Calculated properties

- Co2NiSi6 [P-3m1, #164], -1.2% biaxial strain in the (11-20) plane: PBE density of states within about 0.2 eV of the Fermi level 0.229 states/eV per atom, energy relative to the unstrained cell 3.895 meV/atom, mean in-plane stress, positive in tension -3.939 GPa
- BC8 Ge: Tersoff (force field) volume 21 Å³/atom; vs measured: Ge (Fd-3m): volume = 22.64 Å³/atom (298 K, diffraction)
- Ti2NbCN2 [Immm, #71]: PBE density of states within about 0.2 eV of the Fermi level 0.365 states/eV per atom
- In2GaP3 [Imm2, #44]: PET-OMAD-S (machine-learned potential) volume 24 Å³/atom
- Ti2SnO6 [C222]: PBE density 2.677 g/cm³, mean distance to the nearest neighbour 1.832 Å, lattice constant a 5.787 Å, lattice constant b 10.32 Å, lattice constant c 6.448 Å, mean distance from the Sn site to its 4 nearest neighbours 1.953 Å
- TaZr2NbSi4 [Pmmm, #47]: PBE lattice constant a 3.739 Å, lattice constant b 4.741 Å, lattice constant c 7.638 Å, density 6.973 g/cm³, mean distance to the nearest neighbour 2.647 Å
- SrFePt [Imma, #74]: PET-OMat-S (machine-learned potential) lowest optical phonon at the zone centre (negative if imaginary) 68.26 cm⁻¹
- Al4As3Sb [Cm], +1.5% biaxial strain in the (010) plane: PBEsol longest distance from As to its first shell of neighbours 2.528 Å, strain normal to the (010) plane -0.894 %